First-principles data

Calculations on CaAl2ZrO6 (P4/mmm) with SevenNet-0 (machine-learned potential) yield an average volume per atom of 10.1 Å³/atom.
With optB86b-vdW, we obtain for monoclinic ordered Hf0.5Zr0.5Si (P21/m) (+1% biaxial strain parallel to (001)) an average volume per atom of 17.5 Å³/atom.
With EAM (force field), we obtain for orthorhombic CoNi2Cu (Cmmm) an average volume per atom of 11.2 Å³/atom.
Calculations on ScAlO3 perovskite (Pnma) (+3% uniaxial strain along [001]) with rigid-ion Morse (force field) yield an average volume per atom of 9.6 Å³/atom. In experiments on unstrained ScAlO3 (Pnma), the volume is 9.30 Å³/atom (293 K, diffraction).
Calculations on cubic CaSO4 (F-43m) (P = 3 GPa) with PBEsol yield an average volume per atom of 23.9 Å³/atom. In the lab, CaSO4 (Cmcm) at ambient pressure shows a volume of 12.72 Å³/atom (diffraction).
With PET-OMat-S (machine-learned potential), we obtain for rhombohedral NaTaN2 (R-3m) an average volume per atom of 14.3 Å³/atom.
With PBE, we obtain for tetragonal Cs2SnGeI6 (P4/m) an average volume per atom of 46.2 Å³/atom.
With RPBE, we obtain for cubic antiperovskite Na3OI (-1.2% biaxial strain parallel to (001)) an average volume per atom of 22.3 Å³/atom.
Calculations on hcp Mg (P63/mmc) with MACE-MPA-0 (machine-learned potential) yield an average volume per atom of 22.8 Å³/atom. Experiment gives Mg (P63/mmc) a volume of 23.24 Å³/atom (diffraction).
Calculations on monoclinic PbGe9 (Cm) with PBEsol yield an average volume per atom of 24.7 Å³/atom.
With r2SCAN, we obtain for monoclinic Si2GeO6 (C2) an average volume per atom of 12.9 Å³/atom.
Calculations on L11 CoPt (R-3m) (-4.5% uniaxial strain along [0001]) with PBEsol yield an average volume per atom of 12.8 Å³/atom. When unstrained CoPt (P4/mmm) is measured, the volume is 13.34 Å³/atom (diffraction).
With r2SCAN, we obtain for orthorhombic AgMg2GaSe4 (Pmn21) (+2.4% biaxial strain parallel to (010)) an average volume per atom of 26.2 Å³/atom.
Calculations on TiN (P = 12 GPa) with PBE yield an average volume per atom of 9.2 Å³/atom. Experimentally, TiN (Fm-3m) at ambient pressure has a volume of 9.51 Å³/atom (diffraction).
With PBE, we obtain for hexagonal PbFCl (P63/mmc) (+1% uniaxial strain parallel to [0001]) an average volume per atom of 22.1 Å³/atom. In the lab, unstrained PbFCl (P4/nmm) shows a volume of 20.40 Å³/atom (diffraction).
With PET-OMat-S (machine-learned potential), we obtain for Ti2PbCN2 (P3m1) an average volume per atom of 12.9 Å³/atom.
Calculations on hexagonal Ho2Co12P7 (P-6) with PBE yield an average volume per atom of 11.9 Å³/atom.
Calculations on orthorhombic Ag2S (Cmcm) (-2.4% biaxial strain parallel to (001)) with PW91 (remark: doubtful: it relaxed to a cell whose proportions differ from the given one's by over 8%) yield an average volume per atom of 22.0 Å³/atom. Experiment gives unstrained Ag2S (P21/c) a volume of 18.90 Å³/atom (diffraction).
Calculations on tetragonal ordered HgSe0.2Te0.8 (I4/mmm) with PBEsol yield an average volume per atom of 26.4 Å³/atom.
With PBE, we obtain for monoclinic Hf4AuCu (C2/m) (-1% biaxial strain parallel to (001)) an average volume per atom of 19.5 Å³/atom.
With PBE+D3, we obtain for rhombohedral ZnAl (R-3m) (+3% biaxial strain parallel to (0001)) an average volume per atom of 15.7 Å³/atom.
Calculations on cubic LiIn3 (Pm-3m) with PET-MAD-S 1.6 (machine-learned potential) yield an average volume per atom of 22.8 Å³/atom.
With PBEsol+D3(BJ), we obtain for monoclinic KCuH2O2 (C2) an average volume per atom of 12.7 Å³/atom.
With PET-OMAD-S+D3(BJ) (machine-learned potential), we obtain for rhombohedral ZrSi3O8 (R3m) (P = 2 GPa) an average volume per atom of 19.5 Å³/atom.